Computed values

With PET-OMat-S (machine-learned potential), we obtain for ZrNi3Si2 [C2/m] a K_0 of 172 GPa.

Calculations on CsCdCoH6 [P312] with PBEsol (remark: without LO-TO splitting) yield an ω_max(Γ) of 1893 cm⁻¹.

Calculations on SiC [P3m1] (-1% biaxial strain in the (11-20) plane) with MEAM (force field) yield a V/N of 10.2 Å3/atom. Experimentally, unstrained SiC (R3m) has a volume of 10.33 Å³/atom (diffraction).

With SevenNet-0 (machine-learned potential), we obtain for Ta₂CoIrSi₂ [P4̄m2] a V/N of 16.3 Å3/atom.

Calculations on ZrHfSe₂Te₂ [P2/m] with vdW-DF3-opt1 yield a V/N of 27.3 Å3/atom.

With WC, we obtain for VMoTaO₆ [P4₂nm] (remark: not the ground state; doubtful) an average DOS within approximately ±0.4 eV of the Fermi level of 0.401 states/eV per atom.

Calculations on Hf₃ZrIn₂C₂ [P3̄m1] with MS-PBEl yield an average DOS within approximately ±0.4 eV of the Fermi level of 0.289 states/eV per atom.

Calculations on Mg₂Y₃ [P4/mmm] (at 3 GPa) with optPBE-vdW (remark: doubtful) yield an index of refraction at 193 nm of 1.170.

Calculations on Cu₃SbTe₄ [I4̄2m] (biaxial ε_∥ = +3%, (001) plane) with HSE06 yield an average DOS within approximately ±0.2 eV of the Fermi level of 0.123 states/eV per atom.

Calculations on CoZr4N5 [I4/m] (spins ferromagnetic) with HSE06 yield a V/N of 11.6 Å3/atom.

With OFR2, we obtain for Cu₃AuAg₂Zn₈ [Pm] (remark: doubtful: the cell's symmetry or starting geometry may have kept it from a lower structure) an average DOS within approximately ±0.4 eV of the Fermi level of 0.247 states/eV per atom.

Calculations on Zr₂MnIr₂CuAl₂ [P4̄m2] (100% unlike-species pairs, P4̄m2 ordering) with r2SCAN yield a unit cell dimension a of 4.401 angstrom, a lattice constant c of 6.286 angstrom, a volumetric mass density of 10.08 g cm⁻³ and a mean nearest-neighbor separation of 2.689 angstrom.